Computed values

We ran DFT (LDA) on a neutral O vacancy (site 3 of 4) in Sn₂HfGeO₈ in Cmm2 (24-atom cell, from the pure elements) (remark: doubtful: it includes the strain energy of another functional's geometry) and found that its E_f is 4.36 eV.
When wurtzite copper(I) chloride(112̄0) (7.7 Å film) is calculated with DFT-PBE, the electron affinity is 3.62 eV.
When the (001) surface of rock-salt YSe in Fm-3m (14.2 Å film) is calculated with DFT-PBE, the density of states N(E) averaged over approximately E_F ± 0.2 eV is 0.436 states/eV per atom.
We ran vdW-DF-cx on ZnRu₂Ge in P4/mmm (remark: doubtful: it includes the strain energy of another functional's geometry) and found that its ΔH_f is -0.09 eV per atom.
When Al₂InP₃(112̄0) in P3m1 (5.9 Å film) is calculated with DFT-PBEsol, the mean nearest-neighbour (NN) spacing is 2.373 Å, the slab thickness between the outermost nuclei is 4.656 Å and the closest atom–atom distance is 2.322 Å.
We ran DFT-PBE on Pd in Fm-3m and found that its mean atomic volume is 15.3 Å3/atom. When it is measured, the volume is 14.75 Å³/atom (diffraction).
When GaAl₅As₆(101̄0) in P31m (6.1 Å film) is calculated with r2SCAN+D3(BJ)-ATM (remark: doubtful: it includes the strain energy of another functional's geometry), the γ_surf is 0.94 J/m^2.
When an atomically thin sheet of GeSb₂Se₂Te₂ in R3m (1 layer) is calculated with DFT-r2SCAN (remark: doubtful), the electron affinity is 5.31 eV.
When the (10-10) surface of InGaS3 in R32 (3.7 Å film) is calculated with HSE06@PBE, the ionization potential is 7.08 eV.
When an atomically thin sheet of Sc₃BiSe₂Te₃S is calculated with DFT (LDA) (remark: doubtful), the electron affinity is 5.32 eV.
When a neutral Si-on-Co antisite in B20 CoSi in P213 (32-atom cell, Co-rich) is calculated with DFT-PBE, the E_f is 4.82 eV.
When C14 YMg₂ in P6₃/mmc is calculated with DFT-PBE, the density of states N(E) averaged over approximately E_F ± 0.4 eV is 1.092 states/eV per atom.
When B1 lead selenide(001) (9.2 Å film) is calculated with DFT-HSE06, the electron affinity is 3.53 eV. As measured, PbSe (Fm-3m) has an electron affinity of 4.2 eV.
We ran MACE-MPA-0 (machine-learned potential) on SnZn₂GeO₆ in Ima2 and found that its ΔH_f is -1.60 eV per atom.
We ran rVV10 on SnScGeSbSe₃S₂ in P3m1 and found that its mean atomic volume is 25.1 Å3/atom.
We ran DFT-PBEsol on Mo₂WTa₂(010) in Fmmm (6.8 Å film) and found that its vacuum work function is 4.84 eV.